{"formula": "NiPdGe", "sg": "P4/nmm", "xc": "DFT-PBEsol", "a-axis length [Å]": 3.582, "lattice parameter c [Å]": 6.209, "experimental value": "a = 3.595, c = 6.272 Å (PbFCl type, X-ray diffraction)"}
{"formula": "rock-salt PbTe", "sg": "Fm-3m", "xc": "DFT-r2SCAN", "a-axis length [Å]": 6.537, "experimental value": "a = 6.461 Å (single crystal, undoped)"}
{"formula": "Zn5MnSe6", "sg": "Pmm2", "case": "Bi(Se) defect (site 4 of 4), 1 out of 12", "xc": "DFT-PBE", "a-axis length [Å]": 4.042, "length of lattice vector b [Å]": 12.40, "lattice parameter c [Å]": 5.798, "avg. dopant–NN distance (4 neighbors) [Å]": 2.702, "relative variation of the volume per atom [%]": 1.785}
{"formula": "ordered Hf0.5Zr0.5O2", "sg": "P2_1/m", "xc": "DFT-PBEsol", "a-axis length [Å]": 5.153, "length of lattice vector b [Å]": 3.570, "lattice parameter c [Å]": 7.137, "crystal density [g/cm^3]": 8.439, "average nearest-neighbor distance ⟨d_NN⟩ [Å]": 2.064, "interaxial angle β in the conventional cell [degrees]": 90.00}
{"formula": "Ti2SeS", "sg": "Imm2", "xc": "DFT-PBE", "a-axis length [Å]": 3.346, "length of lattice vector b [Å]": 6.626, "lattice parameter c [Å]": 5.799, "crystal density [g/cm^3]": 5.341, "average nearest-neighbor distance ⟨d_NN⟩ [Å]": 2.528, "shortest interatomic contact [Å]": 2.524}
{"formula": "Nb2TaC3", "sg": "P-3m1", "case": "Ti(Nb) defect, 1 out of 8", "xc": "DFT-r2SCAN", "a-axis length [Å]": 3.158, "lattice parameter c [Å]": 7.735, "avg. dopant–NN distance (6 neighbors) [Å]": 2.216, "relative variation of the volume per atom [%]": -0.735}
{"formula": "AlGa2As2Sb", "sg": "P3m1", "case": "Si(As) defect (next to 3 Al and 1 Ga), 1 out of 8", "xc": "DFT-r2SCAN", "a-axis length [Å]": 4.100, "lattice parameter c [Å]": 10.17, "avg. dopant–NN distance (4 neighbors) [Å]": 2.415, "relative variation of the volume per atom [%]": -0.337}
{"formula": "trigonal Te", "sg": "P3221", "xc": "DFT-PBE", "a-axis length [Å]": 4.511, "lattice parameter c [Å]": 5.960, "crystal density [g/cm^3]": 6.053, "average nearest-neighbor distance ⟨d_NN⟩ [Å]": 2.893, "shortest interatomic contact [Å]": 2.893, "experimental value": "a = 4.457, c = 5.927 Å (A8 (Se type), hexagonal, 298 K), density 6.24 g/cm³ (hexagonal (trigonal symmetry), 298 K)"}
{"formula": "C14 Laves phase Co2Ta", "case": "Al(Co) defect (site 2 of 2), 1 out of 24", "xc": "DFT-PBE", "a-axis length [Å]": 4.783, "lattice parameter c [Å]": 7.728, "avg. dopant–NN distance (6 neighbors) [Å]": 2.407, "relative variation of the volume per atom [%]": 0.564}
{"formula": "SiO2", "sg": "Pna21", "xc": "DFT-PBE", "a-axis length [Å]": 5.137, "length of lattice vector b [Å]": 7.130, "lattice parameter c [Å]": 5.097}
{"formula": "ordered CdS0.8Se0.2", "sg": "Cm", "case": "N(S) defect (site 1 of 4), 1 out of 12", "xc": "DFT-r2SCAN", "a-axis length [Å]": 7.171, "length of lattice vector b [Å]": 4.142, "lattice parameter c [Å]": 17.17, "avg. dopant–NN distance (4 neighbors) [Å]": 2.183, "relative variation of the volume per atom [%]": -3.102}
{"formula": "rutile MnF2", "sg": "P42/mnm", "xc": "DFT-r2SCAN", "a-axis length [Å]": 4.867, "lattice parameter c [Å]": 3.298, "experimental value": "a = 4.875 Å (rutile)"}
{"formula": "ReWO6", "sg": "P4/mmm", "xc": "DFT-PBE", "a-axis length [Å]": 5.395, "lattice parameter c [Å]": 3.812}
{"formula": "Al3AsSb2", "sg": "P3m1", "xc": "DFT-PBE", "a-axis length [Å]": 4.278, "lattice parameter c [Å]": 21.16}
{"formula": "VLi6Cl8 Suzuki phase", "xc": "DFT-r2SCAN", "a-axis length [Å]": 10.21, "experimental value": "a = 10.294 Å (powder, X-ray diffraction)"}
{"formula": "NbW3C3", "sg": "Cm", "xc": "DFT-PBEsol", "a-axis length [Å]": 5.223, "length of lattice vector b [Å]": 3.012, "lattice parameter c [Å]": 10.21, "crystal density [g/cm^3]": 14.29, "average nearest-neighbor distance ⟨d_NN⟩ [Å]": 2.142, "mean separation ⟨d⟩ between tungsten and its 3 closest neighbors [Å]": 2.134}
{"formula": "ordered In0.25Ga0.75Se", "sg": "P3m1", "xc": "PBE+D3(BJ)", "a-axis length [Å]": 3.839, "lattice parameter c [Å]": 16.05}
{"formula": "ordered W0.5Mo0.5O3", "sg": "Pm", "xc": "rev-vdW-DF2", "a-axis length [Å]": 3.842, "length of lattice vector b [Å]": 3.740, "lattice parameter c [Å]": 7.292, "crystal density [g/cm^3]": 6.127, "average nearest-neighbor distance ⟨d_NN⟩ [Å]": 1.788, "interaxial angle β in the conventional cell [degrees]": 103.6}
{"formula": "ordered TiSi0.5Ge0.5", "sg": "Pmmm", "case": "Ga(Si) defect, x_Ga = 25%", "xc": "DFT-PBEsol", "a-axis length [Å]": 3.689, "length of lattice vector b [Å]": 3.788, "lattice parameter c [Å]": 4.269, "avg. dopant–NN distance (12 neighbors) [Å]": 2.780, "relative variation of the volume per atom [%]": 0.441}
{"formula": "B2 AlRu", "sg": "Pm-3m", "xc": "DFT (LDA)", "a-axis length [Å]": 2.956, "crystal density [g/cm^3]": 8.232, "average nearest-neighbor distance ⟨d_NN⟩ [Å]": 2.560, "shortest interatomic contact [Å]": 2.560, "experimental value": "a = 2.992 Å (quoted from Fleischer et al.), density 7.87 g/cm³ (CsCl type (B2), theoretical density)"}
{"formula": "ThNi2P2", "sg": "P4/nmm", "xc": "DFT-r2SCAN", "a-axis length [Å]": 4.107, "lattice parameter c [Å]": 8.957, "crystal density [g/cm^3]": 9.044, "average nearest-neighbor distance ⟨d_NN⟩ [Å]": 2.454, "shortest interatomic contact [Å]": 2.278, "experimental value": "a = 4.085, c = 9.08 Å (Guinier X-ray powder diffraction)"}
{"formula": "NiP2 (nickel diphosphide)", "case": "(001) film, ~14 Å thick", "xc": "DFT-PBEsol", "a-axis length [Å]": 5.396, "length of lattice vector b [Å]": 5.396, "average nearest-neighbor distance ⟨d_NN⟩ [Å]": 2.180, "z_max − z_min of the atomic positions [Å]": 11.46}
{"formula": "Rb2CO3 (rubidium carbonate)", "sg": "P6_3/mcm", "xc": "DFT-r2SCAN", "a-axis length [Å]": 5.755, "lattice parameter c [Å]": 7.200, "crystal density [g/cm^3]": 3.714, "average nearest-neighbor distance ⟨d_NN⟩ [Å]": 1.838, "shortest interatomic contact [Å]": 1.300, "experimental value": "Rb2CO3 (P21/c): density 3.47 g/cm³"}
{"formula": "ordered Sn0.2Si0.8C", "sg": "R3m", "xc": "DFT-PBEsol", "a-axis length [Å]": 3.174, "lattice parameter c [Å]": 39.15}